Computed values

PrFeCo4 (space group Cmmm) by r²SCAN => formation energy 0.01 eV per atom
Ba2CsI5 (space group P21/c) by r2SCAN+rVV10 => formation energy -2.04 eV per atom
N2O3 (space group P21/m) by r2SCAN+D4 => formation energy -0.01 eV per atom
BaO6Os2 (space group Fm-3m) by r²SCAN => formation energy -1.56 eV per atom
CuLaSn2 (space group Cmcm) by r²SCAN => formation energy -0.60 eV per atom
MnCl3 (space group Fddd) by GGA-PBE => formation energy -1.01 eV per atom
B4CoNp (space group P4/mmm) by r²SCAN => formation energy -0.54 eV per atom
GaH2Rb (space group Pnma) by HSE => formation energy -0.25 eV per atom
NNi3Sr6 (space group P-3m1) by r²SCAN => formation energy -0.20 eV per atom
CoRh (space group P4/mmm) by r²SCAN => formation energy 0.02 eV per atom
NiO3V (space group C2) by r2SCAN+U => formation energy -1.94 eV per atom
Na2SnSe3 (space group Imm2) by r2SCAN+rVV10 => formation energy -0.85 eV per atom
Mg2Si (space group P63/mmc) by GGA-PBE => formation energy 0.00 eV per atom [experiment: Mg2Si (cubic, Fm-3m): formation enthalpy -63.59 kJ/mol]
CrO6Ta3 (space group P63/mcm) by GGA-PBE => formation energy -2.20 eV per atom
BaNiPdAs2 (space group I4/mmm) by r²SCAN => formation energy -0.79 eV per atom
F3Mo (space group R-3c) by r2SCAN+U => formation energy -2.79 eV per atom
Ba2MoO6Ta (space group Cmcm) by r²SCAN => formation energy -2.98 eV per atom
Ce2FeZn6 (space group Fm-3m) by r²SCAN => formation energy -0.14 eV per atom
ReO3-type MoO3 (space group Pm-3m) by r²SCAN => formation energy -1.95 eV per atom [experiment: MoO3 (Pnma): formation enthalpy -745.3 kJ/mol (298 K, Kubaschewski thermochemical tables)]
F2Sr (space group P4/nmm) by PBE0 => formation energy -4.00 eV per atom [experiment: F2Sr (Fm-3m): formation enthalpy -1215 kJ/mol (298 K)]
VMn2H2 (space group P-3m1) by GGA-PBEsol => formation energy -0.14 eV per atom
KScTe4 (space group P4/nbm) by r²SCAN => formation energy -0.96 eV per atom
Cs2F6HgPd (space group P4/mmm) by r²SCAN => formation energy -2.17 eV per atom
Ho2Pd3Sb2 (space group P-4m2) by r²SCAN => formation energy -1.03 eV per atom